We ran PET-OMat-S (machine-learned potential) on GaSiGe2 (P2, No. 3) and found that its lowest zone-centre optic mode frequency (negative when imaginary) is 35.25 cm^-1. We ran EAM (force field) on Co3PdNi2 (P3m1, No. 156) and found that its lowest zone-centre optic mode frequency (negative when imaginary) is 59.12 cm^-1. We ran LAK on Mo3Ni3Ge2Si (P-6, No. 174) (remark: doubtful: it includes the strain energy of another functional's geometry) and found that its E_form is -0.2 eV/atom. When K2SnCl6 (Fm-3m, No. 225) (pressure: 1 GPa) is calculated with HSEsol, the calculated minimum direct band gap is 3.516 eV. When SnSi7C8 (P3m1) is calculated with PBE, the lowest zone-centre optic mode frequency (negative when imaginary) is 78.93 cm^-1, the relative permittivity ε_r (electronic contribution, averaged over directions) is 7.488, the isotropically averaged refractive index n(λ → ∞) is 2.736 and the birefringence (n_e − n_o) is 0.090. We ran optB88-vdW on PtS (P4_2/mmc, No. 131) (under biaxial strain of -1% in the (001) plane) (remark: without LO-TO splitting) and found that its top zone-centre optical mode is 460 cm^-1. When a two-dimensional crystal of ordered HfS0.5Se1.5 (in-plane strain: +3%, biaxial) is calculated with PBE (remark: without LO-TO splitting), the top zone-centre optical mode is 276 cm^-1. When B1 KF is calculated with PBE, the relative permittivity ε_r (electronic contribution, averaged over directions) is 1.955, the isotropically averaged refractive index n(λ → ∞) is 1.398 and the birefringence (n_e − n_o) is 0.000. As measured, it has an electronic permittivity of 1.85 and a refractive index of 1.352 (cubic). We ran PET-OMAD-S (machine-learned potential) on C15 ZrV2 (Fd-3m, No. 227) and found that its average volume per atom is 16 Å^3/atom. In the lab, ZrV2 (Fd-3m) shows a volume of 17.01 Å³/atom (diffraction). We ran HSE06@PBE on chalcopyrite MgSiAs2 and found that its calculated energy band gap is 1.8 eV. As measured, it has a band gap of 1.83 eV. When BP (P6_3/mmc, No. 194) is calculated with PBE+D3(BJ), the total energy per atom referenced to the zinc-blende (B3) structure is 478.6 meV atom⁻¹. When HfZrCSe (R3m) is calculated with PBE, the calculated energy band gap is 0.0 eV. We ran PBE on post-perovskite CaIrO3 and found that its spin polarization near the Fermi level is -9.44 %. We ran r2SCAN on MgCo6Ga6 (P6/mmm, No. 191) (remark: doubtful) and found that its E_form is -0.2 eV/atom. When RbCdScN2 (P-4m2, No. 115) is calculated with GW (G0W0@PBE), the calculated minimum direct band gap is 1.868 eV. When MnTe (P6_3/mmc, No. 194) (uniaxial [11-20] strain of +2%, laterally clamped) is calculated with HSEsol (remark: not the ground state), the total magnetic moment per atom is 2.3 μB/atom. When Ca4PSbO (I4mm, No. 107) is calculated with MACE-MPA-0 (machine-learned potential), the C44 is 32.46 GPa. We ran PBEsol+D3(BJ) on Al3As2Sb (P3m1, No. 156) (under biaxial strain of +0.5% in the (10-10) plane) and found that its hole effective mass (harmonic mean over directions) is 0.223 m_0. When La2RhCuSb4 (P-4m2, No. 115) is calculated with PBEsol, the E_form is -0.8 eV/atom. When SnGeO4 (P-3m1) (+1% biaxial strain in the (0001) plane) is calculated with LDA, the calculated minimum direct band gap is 2.072 eV. We ran LDA on Al2Se3 (P6_1, No. 169) (pressure: 2 GPa) and found that its average volume per atom is 22 Å^3/atom. In the lab, Al2Se3 (Cc) at ambient pressure shows a volume of 24.63 Å³/atom (diffraction). When epsilon-FeSi (P2_13, No. 198) (uniaxial strain ∥ [001]: +1.6%) is calculated with CHGNet 0.3.0 (machine-learned potential), the average volume per atom is 11 Å^3/atom. We ran PBE on BiAsO4 (P-4m2, No. 115) (with the lattice vectors of BiVO4) and found that its average nearest-neighbor distance ⟨d_NN⟩ is 2.033 angstrom and its avg. NN distance at the As site (4 neighbors) is 1.913 angstrom. When Cs2NaPb3I9 (P-3m1, No. 164) is calculated with PET-OMAD-S (machine-learned potential) (remark: without LO-TO splitting), the top zone-centre optical mode is 126 cm^-1. When bcc In (uniaxial strain ∥ [111]: +1%) is calculated with PBE, the mean density of states in a window of roughly ±0.2 eV centred on E_F is 0.469 states/eV per atom, the average v_F is 14.51 10⁵ m/s, the E_strain is 0.124 meV atom⁻¹ and the σ (uniaxial, tension positive) is 0.224 GPa. We ran PBEsol on MgGeO3 (R32) and found that its E_form is -2.2 eV/atom. Measurements on MgGeO3 (phase not stated) find a formation enthalpy of -1208.3 kJ/mol, or -2.5046 eV/atom (298 K). When monoclinic Na2CO3 is calculated with mBJ (remark: doubtful), the electron effective mass m* is 3.28 m_0. We ran rigid-ion Morse (force field) on Ni2GeO4 (Fd-3m, No. 227) (+1.6% (001) biaxial strain, out-of-plane dimension fixed) and found that its E_strain is 6.417 meV atom⁻¹ and its average in-plane normal stress (+ tensile, − compressive) is 6.050 GPa. When Bi2OSCl2 (P-4m2) is calculated with rev-vdW-DF2, the calculated minimum direct band gap is 1.552 eV. We ran PBE on Nb2V2CN3 (Imm2, No. 44) (uniaxial strain ∥ [001]: +1.5%) and found that its mean density of states in a window of roughly ±0.2 eV centred on E_F is 0.501 states/eV per atom. We ran PBE on SnSi5 (P3m1, No. 156) and found that its E_form is 0.1 eV/atom. When TaReS2Te2 (P3m1, No. 156) (+1.5% (0001) biaxial strain, out-of-plane dimension fixed) is calculated with PBE+D3(BJ), the mean density of states in a window of roughly ±0.2 eV centred on E_F is 0.832 states/eV per atom, the E_strain is 3.881 meV atom⁻¹ and the average in-plane normal stress (+ tensile, − compressive) is 1.973 GPa.